Experiment gives BaAg2SiS4 (tetragonal, I-42m) a band gap of 2.2 eV. Experiment gives BaAg2SiS4 (I-42m) a smallest direct gap of 2.7 eV (powder, diffuse reflectance). At the HSE06 level, orthorhombic BaAg2SiS4 [I222, no. 23] shows a theoretical least direct gap of 2.25 eV and a theoretical band gap with spin-orbit coupling of 1.94 eV. At the HSE06 level, rhombohedral ZnInAsSe [R3m, no. 160] shows a theoretical least direct gap of 1.02 eV. At the HSE06 level, trigonal Rb3LaSb2O6 [P-3m1, no. 164] shows a theoretical least direct gap of 4.30 eV. At the HSE06+D3 level, Sb4Te3S3 [Pmc21] shows a theoretical least direct gap of 0.80 eV, a theoretical band gap with spin-orbit coupling of 0.54 eV, a density of 6.08 g/cm³ and an energy above competing phases of 44 meV/atom. At the HSE06 level, Ca5TaN5 [Pbcm] shows a theoretical least direct gap of 2.58 eV. At the r2SCAN+U level, kanonaite (MnAlSiO5) shows a theoretical least direct gap of 2.47 eV. According to HSE06, rhombohedral Al6C3N2 [R-3m, no. 166] has a theoretical least direct gap of 1.24 eV. According to HSE06, monoclinic sodium yttrium oxide [C2/c, no. 15] has a theoretical least direct gap of 5.99 eV and a theoretical band gap with spin-orbit coupling of 5.97 eV. According to HSE06, monoclinic YV3O9 [P21/m, no. 11] has a theoretical least direct gap of 4.44 eV, a density of 3.91 g/cm³ and an energy above competing phases of 62 meV/atom. At the HSE06 level, La5Si3O13 [P63/m] shows a theoretical least direct gap of 0.84 eV. According to HSE06, gamma-barium pentafluoroaluminate [P21, no. 4] has a theoretical least direct gap of 9.94 eV and a theoretical band gap with spin-orbit coupling of 9.94 eV. According to HSE06, Ca2GaIrO6 [P21/c] has a theoretical least direct gap of 1.48 eV. In the lab, InAs (F-43m) shows a band gap of 0.36 eV and a band gap of 0.35 eV (bulk). At the HSE06 level, tetragonal indium arsenide [P42/mnm, no. 136] shows a theoretical least direct gap of 0.55 eV and a theoretical band gap with spin-orbit coupling of 0.43 eV. Measurements on MnTe (P63/mmc) find a smallest direct gap of 1.3 eV (NiAs type, approximate). According to r2SCAN, alpha-manganese telluride [P63/mmc, no. 194] has a theoretical least direct gap of 1.34 eV. At the HSE06 level, LiMo2O4 [Imm2] shows a theoretical least direct gap of 1.56 eV, a density of 6.01 g/cm³ and an energy above competing phases of 38 meV/atom. At the HSE06 level, Sr4Ti3O10 [I4/mmm] shows a theoretical least direct gap of 3.72 eV. At the HSE06 level, double perovskite La2MgMnO6 shows a theoretical least direct gap of 4.10 eV. According to HSE06, tetragonal LiCuGa2Te4 [I-4, no. 82] has a theoretical least direct gap of 1.84 eV. At the HSE06 level, orthorhombic Pb2TiO4 [Pnma, no. 62] shows a theoretical least direct gap of 4.02 eV, a theoretical band gap with spin-orbit coupling of 3.30 eV, a density of 6.96 g/cm³ and an energy above competing phases of 81 meV/atom. According to HSE06, trigonal NaInP2Se6 [P-31c, no. 163] has a theoretical least direct gap of 2.26 eV. At the HSE06 level, huntite-type dysprosium aluminum borate (remark: 4f levels left out) shows a theoretical least direct gap of 7.53 eV. According to HSE06, orthorhombic La2WO6 [Pmn21, no. 31] has a theoretical least direct gap of 4.36 eV. Experiment gives Ca2Nb2O7 (P21) a density of 4.39 g/cm³. At the HSE06 level, Ca2Nb2O7 [Fd-3m] shows a theoretical least direct gap of 3.05 eV, a density of 4.45 g/cm³ and an energy above competing phases of 39 meV/atom. At the HSE06 level, hexagonal BaZnOTe [P63mc, no. 186] shows a theoretical least direct gap of 2.97 eV.